Calculated properties

We ran rev-vdW-DF2+U on BaHfSn2O7 (Imma) and found that its calculated minimum direct band gap is 2.321 eV.
We ran rev-vdW-DF2 on Ge₂NF (Aem2) and found that its maximum first-shell bond length around germanium is 2.062 Å.
We ran LDA on an isolated sheet of molybdenum ditelluride (-2.4% equibiaxial in-plane strain) and found that its strain energy is 15.67 meV per atom and its mean normal membrane stress (tension positive) is -3.095 N/m.
We ran PBE on Zn₃HgSe₂Te₂ (P3m1) (-3% biaxial strain parallel to (0001)) and found that its V/N is 27 A^3/atom.
When W3SnS5Se3 (P3m1) (-3% uniaxial strain along [11-20]) is calculated with PBE+D3(BJ), the DOS near EF (about ±0.4 eV) is 0.178 states/eV per atom, the strain energy is 8.942 meV per atom and the longitudinal stress in uniaxial tension (+) or compression (−) is -4.835 GPa.
When WNbS₄ (P6̄m2) (+3% biaxial strain parallel to (0001)) is calculated with SCAN, the DOS near EF (about ±0.2 eV) is 0.447 states/eV per atom.
When indium monosulfide (I4/mcm) (under uniaxial strain of +1.5% in the [001] direction) is calculated with PBE, the strain energy is 1.292 meV per atom and the longitudinal stress in uniaxial tension (+) or compression (−) is 1.133 GPa.
We ran PBEsol on an isolated sheet of SnGeO₂ (uniaxial ε = +2.4% along the shortest lattice translation) and found that its calculated minimum direct band gap is 3.062 eV.
When Sr₂SbCl (P3m1) (with the lattice vectors of Ca₂SbCl) is calculated with PET-OMat-S (machine-learned potential), the min. optical phonon freq. at Γ (imag. as negative) is 87.54 cm^-1.
When CaHg5 (P6/mmm) is calculated with PBEsol, the min. optical phonon freq. at Γ (imag. as negative) is -39.89 cm^-1.
When Ni₃PtGe₄ (Pm) is calculated with r2SCAN (remark: doubtful: it includes the strain energy of another functional's geometry), the formation energy per atom is -0.3 eV/atom.
We ran PBEsol on CuAu-type copper indium diselenide (pressurized to 2 GPa) (remark: without LO-TO splitting) and found that its highest Γ-point phonon frequency is 217 cm^-1. Experimentally, CuInSe2 (I-42d) at ambient pressure has a highest zone-centre phonon of 212 cm⁻¹ (unpolarised far-infrared reflectivity).
We ran PBE on magnesium titanate (I4/mcm) and found that its a-axis length is 5.313 Å, its c is 7.534 Å, its density is 3.753 g/cm^3, its mean nearest-neighbour distance is 1.998 Å and its minimum distance from Ti to any other atom is 1.884 Å. When MgTiO3 (R-3) is measured, the density is 4 g/cm³.
We ran r2SCAN on CaBa₃Br₈ (Pm3̄m) and found that its V/N is 36 A^3/atom.
When InTaCl8 (P2) is calculated with PBE+D3(BJ) (remark: doubtful), the effective mass of electrons is 2.20 m₀.
When CaCeZr2O7 (Imma) (+3% biaxial strain in the (100) plane, other dimensions held) is calculated with PBE, the average of the two in-plane principal stresses (tension taken as positive) is 8.857 GPa.